{"formula": "Pd2Pt6In", "sg": "C2/m", "xc": "r²SCAN", "CIELAB lightness": 87, "a* (CIELAB colour)": 0.00, "colour coordinate b*": 4, "CIELAB chroma C*": 4}
{"formula": "TlGeIO6", "sg": "P312", "xc": "r²SCAN", "hull distance [meV/atom]": 55, "atomisation energy per atom [eV/atom]": 3.58, "mass density [g cm⁻³]": 5.93, "energy of formation including the spin-orbit interaction [eV/atom]": -0.855}
{"formula": "ScTaIr6", "sg": "P4/mmm", "xc": "r²SCAN", "3d orbital population per Sc atom (occupied states)": 2.0, "barycentre of the filled part of the Sc 3d band referenced to the Fermi energy [eV]": -2.61, "5d orbital population per Ta atom (occupied states)": 3.9, "barycentre of the filled part of the Ta 5d band referenced to the Fermi energy [eV]": -3.61, "5d orbital population per Ir atom (occupied states)": 7.9, "barycentre of the filled part of the Ir 5d band referenced to the Fermi energy [eV]": -3.14}
{"formula": "Ba3NiSn2O9", "sg": "P-3m1", "xc": "r2SCAN+U", "Ni spin moment magnitude (with SOC) [Bohr magnetons]": 1.07}
{"formula": "huntite-type YbAl3(BO3)4", "xc": "r²SCAN", "splitting between the highest spin-up and highest spin-down valence states [eV]": 0.04}
{"formula": "Ni2TaGa", "sg": "P6_3/mmc", "experiment": "Ni2TaGa (Fm-3m): volume 13.05 Å³/atom (diffraction)", "xc": "r²SCAN", "volume [Å3/atom]": 13.3}
{"formula": "V12PtAl3", "sg": "Pmmm", "xc": "r²SCAN", "mean Bader basin volume V_Bader of V [Å³]": 12.7, "mean Bader basin volume V_Bader of Pt [Å³]": 22.3, "mean Bader basin volume V_Bader of Al [Å³]": 14.7}
{"formula": "TaMnFe2C", "sg": "P4/mmm", "xc": "r²SCAN", "computed band-gap energy [eV]": 0.00}